First-principles data

- tetragonal Cu5Ag (No. 123): r2SCAN cell parameter a 2.675 angstrom, lattice constant c 10.46 angstrom, density 9.449 g/cm3, avg. NN distance rNN 2.525 angstrom, mean nearest-neighbour (NN) distance of silver for a coordination number of 12 2.713 angstrom
- monoclinic TiZr2GeO8 (No. 3), Si at the Ge position (Si_{Ge}), sublattice concentration 1/4: HSE06 cell parameter a 5.409 angstrom, unit-cell edge length b 5.437 angstrom, lattice constant c 5.690 angstrom, average nearest-neighbor distance at the 6-coordinate dopant site 1.819 angstrom, change in average atomic volume -1.136 %
- trigonal InMn8Nb3 (No. 156): PBEsol cell parameter a 4.749 angstrom, lattice constant c 7.856 angstrom
- triclinic GaRbF3 (No. 2): r2SCAN cell parameter a 4.590 angstrom, unit-cell edge length b 6.681 angstrom, lattice constant c 6.708 angstrom, density 3.736 g/cm3, avg. NN distance rNN 2.025 angstrom, minimum atomic pair distance r_min 1.823 angstrom
- LiNbO3-type zinc tin trioxide, Si at the O position (Si_{O}), sublattice concentration 1/24: HSE06 cell parameter a 5.375 angstrom, lattice constant c 14.22 angstrom, change in average atomic volume 5.395 %
- monoclinic Zn3S2Se (No. 6), Cu at the Zn position (Cu_{Zn}) (site 6 of 6), sublattice concentration 1/12: r2SCAN cell parameter a 6.706 angstrom, unit-cell edge length b 3.855 angstrom, lattice constant c 9.458 angstrom, average nearest-neighbor distance at the 4-coordinate dopant site 2.332 angstrom, change in average atomic volume -0.996 %
- Ca2OsInO6 (P21/c): r2SCAN (remark: not the ground state) cell parameter a 5.475 angstrom, unit-cell edge length b 5.693 angstrom, lattice constant c 9.563 angstrom
- ordered Zr0.5Ti0.5O2, (110)-oriented film, thickness ≈ 7 Å, indexed as {100} in the underlying tetragonal cell: PBEsol cell parameter a 6.187 angstrom, unit-cell edge length b 9.447 angstrom, avg. NN distance rNN 1.908 angstrom, height difference Δz between the highest and lowest atoms 6.635 angstrom
- monoclinic strontium tellurite (SrTeO3) (No. 14): HSE06 cell parameter a 6.839 angstrom, unit-cell edge length b 7.246 angstrom, lattice constant c 8.701 angstrom; vs measured: a = 6.776, b = 7.219, c = 8.677 Å (293 K, powder X-ray diffraction, on the paper's own axes)
- tetragonal Al3Ru2 (No. 139), W at the Ru position (W_{Ru}), sublattice concentration 1/10: r2SCAN cell parameter a 3.092 angstrom, lattice constant c 14.37 angstrom, average nearest-neighbor distance at the 14-coordinate dopant site 2.830 angstrom, change in average atomic volume 1.650 %
- Zr2FePd9 (P4/mmm), Ta substituting for Zr, 1 in 4: r2SCAN cell parameter a 3.948 angstrom, lattice constant c 11.82 angstrom, average nearest-neighbor distance at the 12-coordinate dopant site 2.776 angstrom, change in average atomic volume -0.821 %
- orthorhombic CuYBaTe3 (No. 63), As at the Te position (As_{Te}) (6-fold site), sublattice concentration 1/18: r2SCAN cell parameter a 4.405 angstrom, unit-cell edge length b 14.93 angstrom, lattice constant c 11.44 angstrom, average distance from the dopant atom to the nearest neighboring atom 2.408 angstrom, change in average atomic volume -0.812 %
- tetragonal In2AgSbTe2 (No. 119): r2SCAN cell parameter a 4.591 angstrom, lattice constant c 19.64 angstrom, density 5.731 g/cm3, avg. NN distance rNN 2.807 angstrom, mean nearest-neighbour (NN) distance of antimony for a coordination number of 4 2.823 angstrom
- orthorhombic SnHfO4 (No. 65): r2SCAN cell parameter a 6.773 angstrom, unit-cell edge length b 6.834 angstrom, lattice constant c 3.202 angstrom
- stannite SnCu2MgS4, Ag at the Cu position (Ag_{Cu}), 12.5% Ag doping: HSE06 cell parameter a 5.575 angstrom, lattice constant c 10.95 angstrom, average nearest-neighbor distance at the 4-coordinate dopant site 2.522 angstrom, change in average atomic volume 1.765 %
- MnZn3Te4 (P-42m), P substituting for Te, 1 in 16: PBEsol cell parameter a 6.019 angstrom, lattice constant c 6.087 angstrom, average nearest-neighbor distance at the 4-coordinate dopant site 2.326 angstrom, change in average atomic volume -2.606 %
- orthorhombic AlGa4InP6 (No. 25), Si at the Ga position (Si_{Ga}) (site 2 of 4), sublattice concentration 1/8: r2SCAN cell parameter a 3.930 angstrom, unit-cell edge length b 3.930 angstrom, lattice constant c 16.31 angstrom, average nearest-neighbor distance at the 4-coordinate dopant site 2.280 angstrom, change in average atomic volume -0.771 %
- Ba4CaSn3O12 (Im-3m): PBEsol cell parameter a 8.402 angstrom
- tetragonal In6P5As (No. 115): r2SCAN cell parameter a 4.201 angstrom, lattice constant c 17.82 angstrom
- Ga2V3, (100)-oriented film, ~10 Å thick: PBEsol cell parameter a 3.238 angstrom, unit-cell edge length b 6.518 angstrom, avg. NN distance rNN 2.485 angstrom, height difference Δz between the highest and lowest atoms 9.006 angstrom
- tetragonal Pt3YAs (No. 107): r2SCAN cell parameter a 4.026 angstrom, lattice constant c 11.27 angstrom, density 13.62 g/cm3, avg. NN distance rNN 2.513 angstrom, minimum atomic pair distance r_min 2.334 angstrom
- perovskite OsNaO3: r2SCAN cell parameter a 5.371 angstrom, unit-cell edge length b 7.535 angstrom, lattice constant c 5.309 angstrom, density 8.075 g/cm3, avg. NN distance rNN 2.002 angstrom, minimum atomic pair distance r_min 1.931 angstrom; vs measured: a = 5.338, b = 5.383, c = 7.582 Å (orthorhombic perovskite, single crystal, Pbnm setting, single-crystal XRD, on the paper's own axes)
- monoclinic Cd2P3I (No. 15), Br at the I position (Br_{I}), sublattice concentration 1/6: r2SCAN cell parameter a 8.287 angstrom, unit-cell edge length b 9.322 angstrom, lattice constant c 7.579 angstrom, average nearest-neighbor distance at the 4-coordinate dopant site 3.058 angstrom, change in average atomic volume -0.759 %
- rhombohedral ordered In0.5Ga0.5Se (No. 160): r2SCAN+D3(BJ) cell parameter a 3.885 angstrom, lattice constant c 49.46 angstrom